Task: estimate the r2SCAN result for ordered Hf0.5Zr0.5O2 (I4_1/a, No. 88) (-1% biaxial strain parallel to (001)).
Answer: calculated energy band gap 4.93 eV

Task: estimate the GFN1-xTB (tight binding) result for δ′-dititanium nitride (I4_1/amd, No. 141) (+2.4% strain applied along the [001] axis).
Answer: E_strain 3.032 meV atom⁻¹ and uniaxial stress (+ tensile, − compressive) 3.051 GPa

Q: What does LDA give for WIrO4 (Cmmm) (+1% biaxial strain in the (100) plane)?
A: The near-Fermi-level density of states (DOS, window half-width ≈ 0.2 eV) is 0.286 states/eV per atom, the E_strain is 4.614 meV atom⁻¹ and the mean in-plane stress σ∥ (positive = tensile) is 6.647 GPa.

Task: estimate the r2SCAN result for Ca2F2O3Ti (P4/nmm, No. 129).
Answer: effective mass of electrons 0.90 mₑ

Q: What does PET-OMAD-S (machine-learned potential) give for AgCu2In5 (Cm, No. 8) (-2.4% biaxial strain parallel to (001))?
A: The E_strain is 5.238 meV atom⁻¹ and the mean in-plane stress σ∥ (positive = tensile) is -1.700 GPa.

Task: estimate the HSEsol result for ordered Hg0.75Zn0.25S (Amm2, No. 38) (Imm2-ordered) (remark: doubtful: it includes the strain energy of another functional's geometry).
Answer: energy per atom referenced to the P-43m atomic arrangement 10.87 meV atom⁻¹

Task: estimate the HSE06+D3(BJ) result for C2CaF6O6S2 (R-3, No. 148) (+2.4% biaxial strain parallel to (0001)).
Answer: calculated energy band gap 8.52 eV

Task: estimate the r2SCAN result for gamma-nickel orthosilicate (under 10 GPa).
Answer: cell volume per atom 8.9 A^3/atom
Experimentally, Ni2SiO4 (Fd-3m) at ambient pressure has a volume of 9.30 Å³/atom (293 K, diffraction).